{"compound": "cubic CoPdScZn", "space_group": "F-43m, No. 216", "method": "r2SCAN", "intraband plasma frequency [eV]": 3.02, "root mean square (RMS) electron velocity on the Fermi surface [×10⁵ m/s]": 3.89, "product of resistivity and mean free path [×10⁻¹⁶ Ω m²]": 22.4}
{"compound": "monoclinic CCrK3O7P", "space_group": "P2_1/m, No. 11", "method": "r²SCAN+U", "electron effective mass along b [m₀]": 0.68, "m_e* along [101] [m₀]": 40}
{"compound": "hexagonal Al3Mg3PdSi2", "space_group": "P-62m, No. 189", "method": "r2SCAN", "shortest Al–Si distance [Å]": 2.56, "shortest Pd–Al distance [Å]": 2.60, "shortest Mg–Pd distance [Å]": 2.72}
{"compound": "ScTi4Pt5", "space_group": "P4/mmm", "method": "r2SCAN", "d ln M/d ln V": 0.88, "bulk modulus [GPa]": 195}
{"compound": "monoclinic CsFTe2U", "space_group": "P2_1/m, No. 11", "method": "r²SCAN+rVV10", "shortest U–F distance [Å]": 2.09, "shortest Cs–F distance [Å]": 2.92, "shortest U–Te distance [Å]": 3.04}
{"compound": "monoclinic C2Fe2Na5O14P2", "space_group": "Pm, No. 6", "method": "HSE06", "calculated E_gap [eV]": 1.2}
{"compound": "monoclinic C6H8F12N4Ta2", "space_group": "P2_1/c, No. 14", "experiment": "volume 11.67 Å³/atom (223 K, diffraction)", "method": "r²SCAN+rVV10", "V/N [A^3/atom]": 11}
{"compound": "orthorhombic Ba5CaMg6", "space_group": "Immm, No. 71", "method": "r2SCAN", "average Bader volume of Ba [Å³]": 36.3, "average Bader volume of Ca [Å³]": 20.1, "average Bader volume of Mg [Å³]": 46.4}